1. Ba2CuZnGe2 [P-6m2], on the lattice of Ba2CuZnSn2: r2SCAN mean distance to the nearest neighbour 2.970 Å, mean distance from the Ge site to its 3 nearest neighbours 2.654 Å
2. intermetallic ScZrIr₂ [C2/m]: PBEsol density of states within about 0.4 eV of the Fermi level 0.582 states/eV per atom, highest zone-centre vibration of the computed cell 277.3 cm⁻¹
3. In5AlSb4As2 [P3m1]: rVV10 (remark: doubtful: it includes the strain energy of another functional's geometry) formation energy -0.08 eV per atom
4. ordered In₀.₂₅Ga₀.₂₅Al₀.₅N [C2/m]: MACE-MPA-0 (machine-learned potential) volume 10.0 Å³ per atom
5. InGa₅Se₅S [Cm], at 1 GPa: HSE06+D3(BJ) computed band gap 1.60 eV
6. intermetallic HfTi₂Pt₄Bi₄ [I4̄2m]: r2SCAN density 12.18 g/cm³, mean distance to the nearest neighbour 2.712 Å, lattice constant a 6.439 Å, lattice constant c 12.43 Å, mean distance from the Bi site to its first shell of neighbours 2.904 Å
7. LiZnPSe4 [I-4], on the lattice of LiZnPS4: r2SCAN mean distance to the nearest neighbour 2.249 Å, mean distance from the Se site to its first shell of neighbours 2.192 Å
8. Al₂AsPSe₈ [C2]: r2SCAN+D3(BJ) (remark: doubtful: it relaxed to a cell whose proportions differ from the given one's by over 8%) formation energy -0.42 eV per atom
9. ordered HfS₁.₅Se₀.₅ [P3̄m1]: r2SCAN computed smallest direct gap 1.227 eV
10. gallium oxide Ga₂O₃ [R3̄]: LDA volume 10.0 Å³ per atom [observed: Ga2O3 (C2/m): volume = 10.44 Å³/atom (273 K, diffraction)]
11. B1 LiF, under biaxial strain of -0.8% in the (110) plane: PET-OMat-S (machine-learned potential) volume 8.3 Å³ per atom [observed: unstrained LiF (Fm-3m): volume = 8.17 Å³/atom (diffraction)]
12. intermetallic LaNiBi₂ [P4/nmm]: HSE06 computed band gap 0.00 eV
13. intermetallic Nb₂TiNi [P4mm]: PBEsol density 7.847 g/cm³, mean distance to the nearest neighbour 2.632 Å, lattice constant a 2.798 Å, lattice constant c 7.901 Å, mean distance from the Nb site to its 13 nearest neighbours 2.946 Å
14. CsTlIn2I4 [P2/m], -0.5% uniaxial strain along [010]: SCAN0 computed band gap 3.48 eV
15. ZnCd3At8 [P-3m1]: PET-MAD-S 1.6+D3(BJ) (machine-learned potential) shear modulus (Hill average) 9.05 GPa, Young's modulus (Hill average) 23.50 GPa, elastic constant C11 38.33 GPa, elastic constant C12 17.56 GPa, elastic constant C13 10.07 GPa, elastic constant C33 27.41 GPa
16. strontium lanthanum silver fluoride Sr₂LaAgF₈ [I4/mmm]: r2SCAN+D3(BJ)-ATM volume 16.0 Å³ per atom